DFT results

[DFT (r2SCAN)] SrBaNI (No. 186): cell volume per atom = 29 A^3/atom
[DFT (r2SCAN)] Ba2Ru (No. 186): cell volume per atom = 37 A^3/atom
[r²SCAN+D3(BJ)] CaZrV2O8 (No. 119): cell volume per atom = 12 A^3/atom
[DFT-PBEsol] NiPtAl2 (No. 123): cell volume per atom = 13 A^3/atom
[PET-MAD-S 1.6 (machine-learned potential)] TaVMoRu (P4mm), +1% biaxial strain in the (100) plane: cell volume per atom = 15 A^3/atom
[hybrid DFT (HSE06)] ordered CdS0.25Se0.75 (No. 160), biaxially strained by +1% in the (0001) plane: cell volume per atom = 28 A^3/atom
[DFT-PBEsol] Sc3RuAg2 (P4/mmm): cell volume per atom = 18 A^3/atom
[PBEsol+D3] SrMgSb (I4/mmm), at 8 GPa: cell volume per atom = 24 A^3/atom
[DFT-PBEsol] LaRhGe3 (No. 107): cell volume per atom = 19 A^3/atom
[PBEsol+D3(BJ)] Ba2CdAl2O6 (No. 12): cell volume per atom = 15 A^3/atom
[SOGGA] AlInGaAsP2 (No. 20): cell volume per atom = 22 A^3/atom
[optPBE-vdW] PbTi2O5 (No. 5): cell volume per atom = 13 A^3/atom
[DFT (r2SCAN)] RbBrF2 (No. 166): cell volume per atom = 27 A^3/atom
[DFT (r2SCAN)] Sr2ZnSbAs (No. 36): cell volume per atom = 30 A^3/atom
[r²SCAN-L] Ba2LaSbO6 (Fm-3m): cell volume per atom = 16 A^3/atom
[r²SCAN+rVV10] BaMg4Ga2Pb (No. 123): cell volume per atom = 26 A^3/atom
[r²SCAN+rVV10] Mg2CoAl3 (No. 194): cell volume per atom = 16 A^3/atom
[DFT-PBEsol] caesium hexachloroniobate(V) (CsNbCl6) (No. 148) (remark: doubtful: two programs disagree under PBEsol): cell volume per atom = 28 A^3/atom
[MACE-MPA-0 (machine-learned potential)] lithium chromite (LiCrO2) (No. 63) (remark: doubtful): cell volume per atom = 9 A^3/atom [expt.: LiCrO2 (R-3m): volume = 8.76 Å³/atom (diffraction)]
[vdW-DF2] Cu2SnBr6 (No. 148), at 4 GPa: cell volume per atom = 27 A^3/atom
[EAM (force field)] Mo3Co (No. 223): cell volume per atom = 15 A^3/atom
[hybrid DFT (HSE06)] SrCu2Sn2 (No. 12), -1% strain applied along the [001] axis: cell volume per atom = 23 A^3/atom
[DFT-PBEsol] elemental ruthenium (Ru): cell volume per atom = 13 A^3/atom [expt.: volume = 13.55 Å³/atom (diffraction)]
[HSE06+D3(BJ)] Ti3S3Se2Te (R3), +3.6% uniaxial strain along [0001]: cell volume per atom = 21 A^3/atom
[DFT-PBEsol] vacancy-ordered double perovskite Rb2SeBr6 (Fm-3m): cell volume per atom = 32 A^3/atom
[PET-OMat-S (machine-learned potential)] Al2GaP3 (No. 146): cell volume per atom = 21 A^3/atom
[hybrid DFT (HSE06)] HfMoSn2S8 (C2/m): cell volume per atom = 23 A^3/atom
[DFT (r2SCAN)] Ta5Pt (Cmmm): cell volume per atom = 17 A^3/atom
[DFT (r2SCAN)] Sc2TiRuAl2 (No. 107): cell volume per atom = 17 A^3/atom
[HSE12+SOC] Zr3Mo (No. 129): cell volume per atom = 21 A^3/atom
[OFR2] InAl2P2Sb (No. 156): cell volume per atom = 25 A^3/atom
[PET-OMat-S (machine-learned potential)] Ga4AlP5 (Imm2): cell volume per atom = 21 A^3/atom